DFT results

With DFT-PBE, we obtain for tetragonal HfAgGa₂ intermetallic (P4/mmm, no. 123) (ε_biax = +1.5% in the (001) plane) a cell volume per atom of 17.9 Å3/atom.
With DFT-PBE, we obtain for tetragonal lanthanum scandium aluminum oxide (La₂ScAlO₆) (P4/mmm, no. 123) (under 6 GPa pressure) a cell volume per atom of 11.9 Å3/atom.
With MACE-MPA-0 (machine-learned potential), we obtain for NbMn2 (P63/mmc) (-1% uniaxial strain along [11-20]) a cell volume per atom of 13.1 Å3/atom.
Calculations on trigonal titanium niobium nitride (Ti₅NbN₆) (P3̄m1, no. 164) with DFT (r2SCAN) yield a cell volume per atom of 9.7 Å3/atom.
With DFT-PBE, we obtain for tetragonal Sr₂NiWO₆ (under 10 GPa pressure) a cell volume per atom of 11.8 Å3/atom. Experiment gives Sr2NiWO6 (I4/m) at ambient pressure a volume of 12.22 Å³/atom (diffraction).
With PET-OMat-S (machine-learned potential), we obtain for trigonal Ga₃Al₃N₃As₂P (P31m, no. 157) (ε_biax = -1.2% in the (0001) plane) a cell volume per atom of 16.4 Å3/atom.
Calculations on tetragonal barium lead tin oxide (BaPb₂Sn₃O₉) (P4/mmm, no. 123) (ε_biax = +3% in the (001) plane) with DFT-PBE yield a cell volume per atom of 14.9 Å3/atom.
With DFT-PBE, we obtain for La2MgMoO6 (R-3) a cell volume per atom of 12.8 Å3/atom.
With TPSS, we obtain for tetragonal strontium calcium titanium oxide (SrCaTi₂O₆) (I4̄2m, no. 121) a cell volume per atom of 11.7 Å3/atom.
With DFT (r2SCAN), we obtain for monoclinic SiGe (Cm, no. 8) (ε_biax = -1.6% in the (010) plane) a cell volume per atom of 20.9 Å3/atom.
With DFT-PBEsol, we obtain for InSbTe3 (Cm) a cell volume per atom of 36.2 Å3/atom.
With rigid-ion Morse (force field), we obtain for hexagonal scandium zinc tin oxide (Sc₂ZnSnO₆) (P6̄m2, no. 187) (under 2 GPa pressure) a cell volume per atom of 12.1 Å3/atom.
Calculations on rhombohedral CoNi₂Cu₂ intermetallic (R3̄m, no. 166) (ε_biax = -1.5% in the (0001) plane) with DFT-PBEsol yield a cell volume per atom of 10.5 Å3/atom.
With SevenNet-l3i5 (machine-learned potential), we obtain for ilmenite-type ZnSnO₃ a cell volume per atom of 11.9 Å3/atom.
With DFT-PBE, we obtain for orthorhombic scandium vanadium silicide (Sc₂V₃Si₃) (Amm2, no. 38) a cell volume per atom of 15.3 Å3/atom.
Calculations on rock salt VN (Fm3̄m, no. 225) with DFT-PBE yield a cell volume per atom of 8.7 Å3/atom. In experiments on it, the volume is 8.82 Å³/atom (293 K, diffraction).